Calculated properties

W2As3 (space group #12), neutral vacant W site (8-fold site), supercell of 30 atoms, under arsenic-rich conditions by r²SCAN (remark: doubtful: it includes the strain energy of another functional's geometry) => E_form 1.48 eV
ZnCl2 (space group I-42d), Au substituting for Zn, 1 in 10 by r2SCAN+rVV10 => net spin magnetic moment per cell 1 Bohr magnetons, largest local spin magnetic moment μ_spin 0.440 Bohr magnetons
B20 manganese silicide (space group #198), (001) facet, 4.5-Å-thick slab by GGA-PBE => total magnetic moment per atom 1.12 Bohr magnetons per atom
Mg3Sb2 (space group P-3m1), neutral Sb vacancy, 30-atom cell by GGA-PBE => mean radial shift ⟨Δr⟩ of the defect's first neighbours (negative if inward) -0.122 Å, maximum host-atom displacement Δr_max 0.482 Å
WGeSi (space group Cmcm) by MACE-MPA-0 (machine-learned potential) => average volume per atom 14.4 A^3/atom
vacancy-ordered double perovskite caesium hexachloroplumbate(IV), (110) facet, 11.5-Å-thick slab by GGA-PBE => average nearest-neighbour interatomic distance 2.814 Å, distance between the top and bottom atomic planes of the slab 11.16 Å, minimum atomic pair distance r_min 2.541 Å
tungsten digermanide (WGe2) (space group #139), neutral vacant Ge site, supercell of 27 atoms, under germanium-rich conditions by GGA-PBEsol => E_form 1.59 eV
B2CS (space group #160), neutral H interstitial, 28-atom host supercell, chemical potentials taken from the elemental phases by GGA-PBE (remark: doubtful: it includes the strain energy of another functional's geometry) => E_form 1.48 eV
Al2Ga3BAsSb5 (space group #1), neutral H interstitial, 24-atom host supercell, chemical potentials taken from the elemental phases by SevenNet-0+D3(BJ) (machine-learned potential) => E_form -0.20 eV
Pt2Ru (space group #71), neutral vacant Ru site, supercell of 27 atoms, under platinum-rich conditions by MS2 (remark: doubtful: it includes the strain energy of another functional's geometry) => E_form 1.40 eV
GeSi2O6 (space group #5), Ga-for-Ge substitution, 1 of 4 replaced by PBEsol+D3(BJ) => net spin magnetic moment per cell 1 Bohr magnetons, largest local spin magnetic moment μ_spin 0.092 Bohr magnetons
carborundum (SiC) (space group #36), In-for-Si substitution (site 2 of 2), 6.25% In-doped, under +2% (11-20) epitaxial strain by GGA-PBEsol => lattice constant a 3.098 Å, b lattice parameter 5.441 Å, unit cell dimension c 10.28 Å, avg. dopant–NN distance (4 neighbors) 2.126 Å, volume change per atom 0.983 %
Ti2ZnSi (space group Pmmm) by GGA-PBE => density of states within about 0.2 eV of the Fermi energy 0.811 states/eV per atom, avg. Fermi velocity v_F 2.862 10⁵ m/s
Cu2AuTi (space group #123), (110) facet, 8.9-Å-thick slab by rVV10 => E_vac − E_F 4.69 eV
TaRuCo2 (space group P4/mmm), neutral Co vacancy, 32-atom cell by r²SCAN => density of states within about 0.4 eV of the Fermi energy 0.997 states/eV per atom
nickel (Ni) (space group #225) by SCAN => density of states within about 0.4 eV of the Fermi energy 1.165 states/eV per atom, spin polarisation in the vicinity of the Fermi level -76.87 %, largest local spin magnetic moment μ_spin 0.804 Bohr magnetons [experimental value: ordered moment = 0.6 μB (for Ni, reduced to saturation at 0 K)]